First-principles data

| Formula | Symmetry | Case | Method | Remark | Result | measured |
|---|---|---|---|---|---|---|
| LaInAl | P6̄m2 | (112̄0)-oriented surface, slab thickness = 4.8 Å | PET-OMat-S (machine-learned potential) | - | surface formation energy 0.90 J/m2 | - |
| Ba4MgIn | P4/mmm | (110) surface, 9.0 Å film | r²SCAN+SOC | doubtful | density of electronic states g(E) within roughly 0.2 eV on either side of the Fermi level 1.101 states/eV per atom | - |
| Ca₆Pd₅Ag | - | thin (010)-oriented layer, thickness ≈ 15 Å, indexed as {110} in the underlying cubic cell, Sr substituted for the outermost Ca | MS-PBEl | - | work function Φ 2.17 eV | - |
| Te₄Bi₃AsCl₄ | Cm | - | r²SCAN+D3(BJ) | - | electron effective mass m* 0.31 m_0 | - |
| ordered Mg₀.₂Hg₀.₄Zn₀.₄Te | I4̄m2 | (100)-oriented surface, slab thickness = 6.7 Å | PBEsol+D3 | doubtful: it includes the strain energy of another functional's geometry | surface formation energy 0.46 J/m2 | - |
| Cd₂OSe | I4̄2d | (110)-oriented surface, slab thickness = 7.9 Å | r²SCAN | - | surface formation energy 0.55 J/m2 | - |
| hexagonal ZnIn₂S₄ | P3̄m1 | - | DD-RSH-CAM | - | computed widest gap in the density of states around EF 1.390 eV; computed gap between the highest occupied and lowest unoccupied levels 1.390 eV | ZnIn2S4 (hexagonal layered, P63mc): band gap = 2.29 eV (powder, UV-Vis diffuse reflectance) |
| WIr₂Al | - | thin (110)-oriented layer, t ≈ 10 Å, outermost Al atoms replaced with Cu | r²SCAN | - | density of electronic states g(E) within roughly 0.2 eV on either side of the Fermi level 0.548 states/eV per atom | - |